DFT results

Compound	Symmetry	Case	Functional	Remark	Calculated energy gap [eV]	expt.
Na2TlInI4	P2/m	-	r2SCAN50	-	5.05	-
Al<sub>3</sub>InSbAs<sub>3</sub>	Pm	-	HISS	-	1.76	-
BiInSb<sub>2</sub>O<sub>6</sub>	Pc	-	PBEsol+D3(BJ)	-	2.33	-
AlGaN<sub>2</sub>	P4/nmm	-0.8% equibiaxial strain in (001)	HSE06	-	3.38	-
SrAg2Se2	P-3m1	-	LDA	-	0.38	-
BeGePAs	Cc	-	r²SCAN	-	0.97	-
SrCa<sub>2</sub>Cl<sub>6</sub>	P-62m	-	PBEsol	-	4.54	-
monoclinic Cu<sub>2</sub>SiS<sub>3</sub>	-	-1.5% equibiaxial strain in (001)	PBEsol+D3(BJ)	-	1.12	unstrained Cu2SiS3 (Cc): band gap 2.56 eV (powder)
TaZrMoP3	R3	-	LDA	-	0.00	-
AlGa<sub>5</sub>P<sub>4</sub>Sb<sub>2</sub>	Pmm2	+0.75% equibiaxial strain in (001)	HSE06	-	1.03	-
2H-WTe<sub>2</sub>	P6<sub>3</sub>/mmc	+2.4% equibiaxial strain in (0001)	evGW0@PBEsol	-	0.85	WTe2 (6-layer polytype, Pmn21): band gap 0.03 eV (film, doped, 2 layers, 10 K, ARPES)
MnO	Cmc2<sub>1</sub>	-3% biaxial strain in (001), no Poisson relaxation	TASK	-	1.65	unstrained MnO (Fm-3m): band gap 3.6 eV
MnRb<sub>2</sub>Cl<sub>4</sub>Br<sub>2</sub>	I4/mmm	-	RS-DDH	-	2.26	-
Sn<sub>2</sub>PbCdS<sub>3</sub>Se	Pm	-	PBEsol	-	0.00	-
NiCuW<sub>2</sub>	Pmm2	-	PBEsol	-	0.00	-
LaNiPdAs2	F222	-	AM05	-	0.00	-
In3Ga3P4Sb2	P3m1	+1.5% shear strain between [11-20] and [1-100]	HISS+SOC	doubtful: so small a gap may close between the k-points	0.03	-
SnRh<sub>2</sub>Ba	R-3m	[0001] axis strained uniaxially by +0.75%	HSE12s	-	0.00	-
Zn<sub>3</sub>Cd<sub>2</sub>O<sub>5</sub>	R-3m	-	r²SCAN	-	0.64	Cd0.4Zn0.6O (alloy, wurtzite, P63mc): optical gap 2.95 eV (direct, electrodeposited polycrystalline film, optical transmission)
Bi<sub>2</sub>OS<sub>2</sub>	Ibam	strained +4.5% in shear between [100] and [001]	LDA	-	1.38	Bi2OS2 (P4/nmm): optical gap 0.99 eV (from a Tauc plot that assumes a direct transition, at an unstated temperature, by diffuse reflectance, on a powder)
PbSn<sub>5</sub>C<sub>4</sub>Ge<sub>2</sub>	P1	-	HSE06	-	0.00	-
NiRuLa	Imma	-	HSE06	-	0.00	-
VWSiGe<sub>3</sub>	Cm	-	rev-vdW-DF2	-	0.00	-
ZnMo<sub>4</sub>SiC<sub>2</sub>	P-6m2	-	HSE06	-	0.00	-